formula & space group & method & bulk modulus [GPa] & measured \\
\hline
Cu2ZnGeTe2S2 & C2 & r2SCAN+rVV10 & 70 & - \\
FeSi-type CrGe & - & PBEsol & 172 & - \\
Pr$_2$Rh$_3$Si & R$\bar{3}$m & r²SCAN & 142 & - \\
Nb3Tc2 & P4/mmm & r²SCAN & 233 & - \\
CaTi$_2$O$_5$ & Pmmn & PBEsol & 69 & - \\
Bi12NiIn3O28 & P1 & r²SCAN & 92 & - \\
Hf3ZrO8 & P1 & r²SCAN & 218 & - \\
BaYCl$_5$ & C2/c & r²SCAN & 42 & - \\
orthorhombic CaMoO$_3$ & - & r2SCAN+U & 178 & - \\
ScZrN$_2$ & R$\bar{3}$m & r2SCAN+rVV10 & 241 & - \\
Zn2Co3O8 & P63mc & r²SCAN & 180 & - \\
CaLa$_2$Sb$_2$ & P4/mbm & r²SCAN & 52 & - \\
K$_2$LiFeO$_3$ & Cmme & r2SCAN+U & 61 & - \\
V6O13 & C2/m & r2SCAN+U+rVV10 & 184 & - \\
ZnCN2 & I-42d & r2SCAN+rVV10 & 81 & - \\
V$_2$MnCo$_3$Ga$_2$ & Pn$\bar{3}$m & r²SCAN & 177 & - \\
BaGaF$_5$ & P2$_1$2$_1$2$_1$ & r²SCAN & 47 & - \\
Ru7IrO16 & Immm & r²SCAN & 264 & - \\
Co3GaSnS2 & R-3m & r2SCAN+rVV10 & 129 & - \\
orthorhombic Mn$_3$V$_2$O$_8$ & - & r2SCAN+U & 113 & bulk modulus 106 GPa (high-pressure X-ray diffraction to 12 GPa) \\
TiCoNi$_2$ & Cmcm & r²SCAN & 199 & - \\
BiF3 & Pnma & r2SCAN+rVV10 & 101 & - \\
ScHf$_3$Si$_4$ & Pm & r²SCAN & 145 & - \\
Zr$_{21}$S$_8$ & I4/m & r²SCAN & 126 & - \\